Computed values

PBE0 predicts that Sn₃GeO₈ in No. 121 (at 10 GPa) has a calculated energy band gap of 3.83 eV.
PBE0@PBE predicts that Li₂ZrWO₆ in No. 146 has a calculated energy band gap of 5.80 eV.
DFT (r2SCAN) predicts that CuAu-ordered AlGaAs₂ (+1% uniaxial strain along [100]) has a calculated energy band gap of 1.37 eV.
DFT (PBEsol) gives GaAlN2 in P3m1 (-1.6% biaxial strain in the (11-20) plane) a calculated energy band gap of 2.75 eV.
Experimentally, RuSb2 (Pnnm) has a band gap of 0.29 eV (marcasite, single crystal, electrical resistivity). DFT (r2SCAN) predicts that marcasite-type RuSb2 in Pnnm has a calculated energy band gap of 0.15 eV.
GW (G0W0 from LDA) gives SnPtS₄ in No. 156 (+1.6% biaxial strain in the (0001) plane, other dimensions held) a calculated energy band gap of 1.21 eV.
DFT (PBEsol) gives Sn₂TiSiO₈ in No. 35 a calculated energy band gap of 1.93 eV.
rev-vdW-DF2 predicts that WMo₃S₃Se₅ in No. 156 (+0.8% biaxial strain in the (0001) plane) has a calculated energy band gap of 0.27 eV.
HSEsol predicts that a freestanding sheet of BiSbTe₃ has a calculated energy band gap of 1.11 eV.
Measurements on unstrained WS2 (P63/mmc) find a band gap of 1.32 eV (indirect, bulk). GFN1-xTB (tight binding) predicts that tungsten disulfide (WS₂) in No. 194 (+1% biaxial strain in the (0001) plane) has a calculated energy band gap of 1.64 eV.
HSE06@PBE gives Na₄BrCl₃ in No. 221 (+1.5% biaxial strain in the (001) plane) a calculated energy band gap of 6.03 eV.
HSE03 gives a sheet of Sc2Se2Te (-0.75% biaxial strain in its plane) a calculated energy band gap of 0.97 eV.
DFT (PBE) predicts that V₂RuCoSi₂ in No. 166 has a calculated energy band gap of 0.00 eV.
In experiments on AlSb (F-43m), the band gap is 1.6 eV. hybrid DFT (HSE06) predicts that aluminum antimonide (AlSb) has a calculated energy band gap of 1.74 eV.
DFT (r2SCAN) predicts that Mn₃Fe₃GaGe in No. 99 (+0.75% biaxial strain in the (001) plane) has a calculated energy band gap of 0.00 eV.
DFT (LDA) gives TiGe in No. 194 a calculated energy band gap of 0.00 eV.
TASK gives Ga₂AlAs₃ in No. 156 a calculated energy band gap of 1.54 eV.
B3LYP gives Zn₃STe₂ in No. 119 a calculated energy band gap of 2.19 eV.
TPSS predicts that WMoGeSi₃ in No. 38 has a calculated energy band gap of 0.00 eV.
DFT (LDA) predicts that KLaTi₂O₆ in No. 121 has a calculated energy band gap of 1.95 eV.
hybrid DFT (HSE06) predicts that HgZnSeTe in No. 160 has a calculated energy band gap of 0.60 eV.
HSE06@PBE predicts that MgCdS₂ in No. 156 (+3% uniaxial strain along [11-20]) has a calculated energy band gap of 2.76 eV.
DFT (PBEsol) gives Li₈ZrO₆ in No. 148 a calculated energy band gap of 4.98 eV.
r2SCAN+D3(BJ) predicts that a freestanding sheet of silver chloride (AgCl) has a calculated energy band gap of 2.33 eV.